DFT results

Crystal  Symmetry  System  Method  Remark  Result  lab value
Cu$_{2}$HgIn$_{2}$S$_{5}$  Cm  point defect $\mathrm{Sn_{Cu}}$  r2SCAN, against HSE06's band edges  -  ionisation energy of the defect's deepest level with respect to the closer band edge 0.36 eV; defect emission peak energy 0.13 eV; classical capture barrier height in the configuration coordinate diagram 0.02 eV  -
PbThN  P4/nmm  (103) facet  r2SCAN  -  surface formation energy 0.93 J m-2  -
LiCd$_{2}$GaTe$_{4}$  I-4  (105) facet  r2SCAN+rVV10  perhaps lowered by a distortion  surface formation energy 0.49 J m-2  -
PbCrO(BO$_{3}$)  Pnma  -  r2SCAN+rVV10  -  net magnetization 0.00 μB/atom  -
La$_{2}$ZnPdO$_{6}$  R-3  -  HSE06 with spin-orbit coupling where it matters, over all directions  -  electron band mass 1.08 mₑ  -
BiAuO3  Pnma  -  r2SCAN+rVV10  -  bulk modulus 67 GPa  -
Ag$_{2}$CdSiSe$_{2}$S$_{2}$  Pc  -  r2SCAN  -  bulk modulus 56 GPa  -
GdCrTeO$_{6}$  P-31c  -  r2SCAN  -  bulk modulus 159 GPa  -
TbAuCd  P-62m  -  r2SCAN  4f moments left out  net magnetization 0.00 μB/atom  -
Cu3Ga3Te4Se2  C2  -  r2SCAN  -  E$_{f}$ -0.41 eV atom⁻¹  -
Ag2InGaS4  I-4  -  HSE06  -  theoretical min. direct gap 1.85 eV; theoretical electronic band gap E$_{g}$ with SOC included 1.85 eV  -
Ca$_{2}$NiGe$_{2}$  C2/m  -  HSE06  -  theoretical energy gap 0.00 eV  -
orthorhombic TbVO$_{3}$  -  -  r2SCAN+rVV10  4f moments left out  max. atomic moment 1.46 μ_B; μ$_{0M}$ 0.00 T; magnetic energy difference ΔE = E$_{other}$ − E$_{FM}$ (lowest-energy other order) -10 meV per magnetic atom  ordered moment = 7.6 μB (for Tb, 1.5 K)
HfTi$_{2}$O  Cmmm  (130) facet  r2SCAN+rVV10  -  surface formation energy 2.56 J m-2  -
W$_{15}$IrB$_{16}$  C2  -  r2SCAN  -  shear modulus 176 GPa; modulus of elasticity 452 GPa  -
K$_{2}$CuSb  Cmcm  -  HSE06  -  theoretical min. direct gap 1.98 eV; theoretical electronic band gap E$_{g}$ with SOC included 1.74 eV  -
Hf$_{3}$C$_{2}$O  C2/m  point defect $\mathrm{P_{i}}$  r2SCAN  with one O atom pushed out of its site  excess volume of the cell with one added P atom over the pristine cell 22.4 Å3  -
Cu$_{2}$CdGeTe$_{2}$Se$_{2}$  C2  -  r2SCAN  -  mass density 5.85 g/cm³; decomposition energy ΔE$_{d}$ (compound minus competing phases) 21 meV atom⁻¹; cohesive energy E$_{c}$ 3.10 eV atom⁻¹  -
Pd$_{3}$Se$_{4}$  Fd-3m  (111) facet  RPBE  -  electron work function 4.77 eV  -
RaMg7Zn24O32  P1  -  r2SCANh  -  theoretical electronic band gap E$_{g}$ with SOC included 2.71 eV; mass density 5.34 g/cm³; decomposition energy ΔE$_{d}$ (compound minus competing phases) 54 meV atom⁻¹  -
rock-salt zirconium carbide  -  pH: 7  a Pourbaix diagram (r2SCAN, with tabulated energies of ions and oxides)  -  aqueous decomposition free energy ΔG$_{pbx}$ at 0 V and pH 7 2.21 eV atom⁻¹; dissolved plus gaseous atom fraction on an O- and H-free basis (pH = 7, E = 0 V) 50 %; V(O-containing solid products)/V(parent) at pH 7, E = 0 V 1.4  -
MoCoB  Pnma  (210) surface  r2SCAN  on (210), O next to Mo, H to B, Co and Mo  kinetic barrier to dissociation of surface-bound H$_{2}$O with the r2SCAN meta-GGA 0.77 eV; r2SCAN saddle-point energy for H$_{2}$O dissociation -0.19 eV; E$_{ads}$(dissociated H$_{2}$O, adjacent fragments, r2SCAN) -1.37 eV  -
melilite-type Sr$_{2}$ZnGe$_{2}$O$_{7}$  -  (101) facet  band alignment in G0W0 (on r2SCAN's bands)  -  G₀W₀ ionization energy (IE) of the lowest-energy facet 7.99 eV; E$_{vac}$ − E$_{CBM}$ (G_0W_0) 1.91 eV  -
Ba$_{2}$RuO$_{3}$  Immm  -  HSE06  -  theoretical min. direct gap 1.69 eV  -